Simulation summary

Task: estimate the the study of adsorption in HSE06 (starting from PBEsol's structures) result for the (001) surface of PrBiOSe2 (space group P4/nmm).
Answer: adsorption energy of CO by HSE06 -0.01 eV

Q: What does r2SCAN+rVV10 give for Te2Br (space group P4/nmm, tetragonal)?
A: The volume is 34 Å³ per atom.
When Te2Br (Pnma) is measured, the volume is 31.98 Å³/atom (diffraction).

Task: estimate the DFT (r2SCAN) result for Li2MgCl4 (space group Fd-3m, cubic).
Answer: volume 20 Å³ per atom

Task: estimate the r2SCAN result for silicon containing 10^19.4 gallium atoms per cm³ as grown in a 10^−3.5 bar hydrogen ambient at 1200 °C.
Answer: log10 of the holes per cm³ 19.40, log10 of the solubility per cm³ 20.51 and supersaturation -0.502 eV

Task: estimate the DFT (r2SCAN) result for the Mg4Ga3B6(0001) surface (space group R-3m, rhombohedral).
Answer: surface energy 0.8 J/m²

Q: What does DFT (r2SCAN) give for HfO2: monoclinic HfO2 with 1 O and 2 Ta added, and 2 Hf removed, in charge state +1, structure d567ca?
A: The energy from the start is -0.07 eV.

Task: estimate the DFT (PBE) result for CsCu4S3 (space group P4/mmm, tetragonal).
Answer: volume 19 Å³ per atom

Q: What does DFT (r2SCAN) give for the (331) surface of Pa (space group Fm-3m)?
A: The surface energy is 1.8 J/m².

Q: What does r2SCAN+rVV10 give for KBrCl2 (space group Pnma)?
A: The formation energy is -1.3 eV per atom.

Q: What does DFT (PBE) give for NaYTa2N4 (space group P2/m, monoclinic)?
A: The formation energy is -1.1 eV per atom.

Task: estimate the r2SCAN+rVV10 result for the Mo5B2Sb(001) surface (space group I4/mcm, tetragonal).
Answer: surface energy 1.9 J/m²

Task: estimate the r2SCAN result for cubic-phase BN containing 10^19.5 Be atoms/cm³ after growth at 1700 °C with anion share 1.
Answer: log10 of the holes per cm³ 18.99, acceptor level 0.174 eV and supersaturation -0.240 eV